1. HfGe (No. 194): r²SCAN resistivity ρ at 300 K 17.0 μΩ cm [lab value: HfGe (Pnma): resistivity = 160 μΩ cm (polycrystal, 293 K, four-probe)]
2. NiSiGe (F-43m): r²SCAN resistivity ρ at 300 K 10.9 μΩ cm
3. In3MgSr (No. 119): PBEsol resistivity ρ at 300 K 20.4 μΩ cm
4. AlZr3Ti2 (P4/mmm): r²SCAN (remark: doubtful) resistivity ρ at 300 K 93.8 μΩ cm